Computed values

| Crystal | Theory | Volume [Å³/atom] | measured |
|---|---|---|---|
| T′-phase lanthanum cuprate | PBE+D3(BJ) | 14.5 | La2CuO4 (Cmce): volume 13.58 Å³/atom (diffraction) |